Task: estimate the PBEsol result for ZnGa<sub>2</sub>Se<sub>4</sub> [P-42m, no. 111].
Answer: energy of formation -0.61 eV per atom

Q: What does PBEsol give for B2 MnPd (-1% biaxial strain in the (110) plane) (remark: not the ground state)?
A: The volume is 14.3 Å³ per atom.
In experiments on unstrained MnPd (Pm-3m), the volume is 15.63 Å³/atom (diffraction).

Q: What does r2SCAN give for rock salt LaP?
A: The volume is 27.9 Å³ per atom.
Experiment gives it a volume of 27.34 Å³/atom (diffraction).

Task: estimate the r2SCAN result for BaGa<sub>2</sub>Ge<sub>2</sub> [I4/mmm, no. 139].
Answer: calculated band gap 0.00 eV

Q: What does PBEsol give for Ga<sub>3</sub>PAsSb [C222, no. 21]?
A: The shear modulus (Hill average) is 40.44 GPa, the Young's modulus (Hill average) is 100.8 GPa, the Poisson's ratio (Hill average) is 0.246, the Vickers hardness (empirical estimate) is 6.107 GPa and the longitudinal speed of sound in a polycrystal is 4.841 km/s.

Task: estimate the r2SCAN result for SrCuGe [P6<sub>3</sub>/mmc, no. 194] (-0.8% biaxial strain in the (11-20) plane).
Answer: lattice constant a 4.147 Å, lattice constant c 9.266 Å, density 5.348 g/cm³, mean distance to the nearest neighbour 2.704 Å, shortest distance from Ge to its first shell of neighbours 2.397 Å and longest distance from Ge to its first shell of neighbours 2.406 Å

Task: estimate the MACE-MPA-0 (machine-learned potential) result for Ba2Bi3 [Immm] (-1% biaxial strain in the (001) plane).
Answer: lowest optical phonon at the zone centre (negative if imaginary) 39.08 cm⁻¹

Task: estimate the LDA result for TiSn<sub>2</sub>Se<sub>6</sub> [C2/m, no. 12].
Answer: lowest optical phonon at the zone centre (negative if imaginary) -61.72 cm⁻¹

Q: What does PBEsol give for ordered In<sub>0.75</sub>Al<sub>0.25</sub>P [R3m, no. 160]?
A: The energy of formation is -0.28 eV per atom.

Q: What does Stillinger-Weber (force field) give for Cd<sub>3</sub>ZnTe<sub>3</sub>S [Pmm2, no. 25] (+2% uniaxial strain along [001])?
A: The lowest optical phonon at the zone centre (negative if imaginary) is 56.41 cm⁻¹.

Task: estimate the r2SCAN result for CdIn<sub>2</sub>SnO<sub>6</sub> [R-3, no. 148].
Answer: mean electron mass 0.20 electron masses

Task: estimate the HSE06 result for SiGe [Imm2] (at 0.5 GPa).
Answer: calculated band gap 0.55 eV
In the lab, Si0.5Ge0.5 (alloy, amorphous) shows an optical gap of 1.45 eV (film, hydrogenated a-Si,Ge:H, about 50 at.% Ge, glow discharge, Tauc plot).